DFT results

Sr2Cu2MgO2Se2 (space group No. 139) was studied in HSE06, where its formation energy equals -1.82 eV per atom. NaMgIrH6 (space group No. 216) was studied in r²SCAN, where its volume equals 8.8 Å³ per atom. Within LDA, K2TiNbO6 (space group No. 225) is found to have a volume of 11.9 Å³ per atom. Cd3MgS2Se2 (space group No. 160) was studied in PET-OMat-S (machine-learned potential), where its volume equals 27.2 Å³ per atom. Sn4Pb (space group No. 87) was studied in SOGGA, where its formation energy equals -0.07 eV per atom. Within PBEsol, Li2ZnGeTe4 (space group I-4) is found to have a CBM effective mass of 0.54 m0. Within vdW-DF3-opt1, GaAlNP (space group P-4m2) is found to have a formation energy of -0.58 eV per atom. Within r2SCAN+rVV10, SnGeO2 (space group P4/nmm) (+1% uniaxial strain along [100]) is found to have a lowest optical phonon frequency at Γ (imaginary shown as negative) of -61.02 cm⁻¹. Within PBEsol, CaLaSe2 (space group No. 166) is found to have a θD from elastic constants of 284.7 K. Hf2CuGa (space group No. 225) was studied in r²SCAN, where its lattice parameter a equals 6.517 Å, its crystallographic density Dx equals 11.77 g cm⁻³ and its mean nearest-neighbour distance equals 2.822 Å. Within r²SCAN, YScSb2 (space group No. 166) is found to have a volume of 27.7 Å³ per atom. Within GW (G₀W₀@PBEsol), ZnAl2Se4 (space group I-4) is found to have a calculated lowest direct bandgap of 3.497 eV. Measurements on it find a band gap of 3.52 eV (13 K, optical energy gap). Within PET-MAD-S 1.6 (machine-learned potential), SrHgIn2Ge (space group I4mm) is found to have a volume of 26.2 Å³ per atom. Within r²SCAN, orthorhombic perovskite LaYO3 (at 9 GPa) is found to have a longest La–neighbour distance in the first coordination sphere of 2.754 Å and a (V − V0)/V0 of -5.419 %. Bi4As2Se3S (space group No. 8) was studied in MACE-MPA-0 (machine-learned potential), where its volume equals 28.5 Å³ per atom. Within r2SCAN+rVV10, Fe8Co2InSn (space group No. 139) (remark: doubtful: it includes the strain energy of another functional's geometry) is found to have a formation energy of 0.07 eV per atom.